First-principles data

When Ta2O5 (β) is measured, the formation enthalpy is -489 kcal/mol (powder, 298.15 K, combustion bomb calorimetry). When Ta2O5 (Pmm2) is calculated with DFT (PBEsol), the energy of formation is -2.85 eV/atom.

We ran SevenNet-0 (machine-learned potential) on Ta2VC3 (Immm) and found that its energy of formation is -0.55 eV/atom.

When LuGa3O6 (Cm) is calculated with MACE-MPA-0+D3(BJ) (machine-learned potential), the lowest optical phonon at the zone centre (negative if imaginary) is 68.21 cm⁻¹.

We ran DFT (PBE) on hexagonal Co2 Ni1 P2 Rh1 (P-62m, #189) and found that its density is 8.098 g/cm³, its mean distance to the nearest neighbour is 2.274 Å, its lattice constant a is 6.024 Å, its lattice constant c is 6.682 Å and its mean distance from the Rh site to its 12 nearest neighbours is 2.627 Å.

When monoclinic Al2 Ga1 N3 (Cm, #8) (ε_biax = +2.4% in the (001) plane) is calculated with DFT (PBE), the lattice constant a is 11.86 Å, the lattice constant b is 3.235 Å, the lattice constant c is 7.368 Å, the density is 4.039 g/cm³, the mean distance to the nearest neighbour is 1.927 Å and the shortest distance from Ga to its first shell of neighbours is 1.972 Å.

We ran DFT (PBE) on monoclinic Hf1 O5 W1 (Pm, #6) ((010) biaxial strain, ε_∥ = -3%, ε_⊥ = 0) (remark: doubtful: the gap is so narrow that the bands may be crossed or inverted) and found that its calculated band gap is 0.14 eV.

We ran DFT (PBE) on rhombohedral La1 O6 Y3 (R-3, #148) (ordered, space group R3, 12% unlike pairs) (remark: doubtful: it includes the strain energy of another functional's geometry) and found that its energy relative to the R3 order with 50% unlike pairs is 7.478 meV/atom.

When unstrained CdSnO3 (Pnma) is measured, the band gap is 3.0 eV (powder). When perovskite CdSnO3 (+2.25% strain along the [010] axis, no transverse cell relaxation) is calculated with HSE06@PBE, the calculated smallest direct gap is 2.300 eV.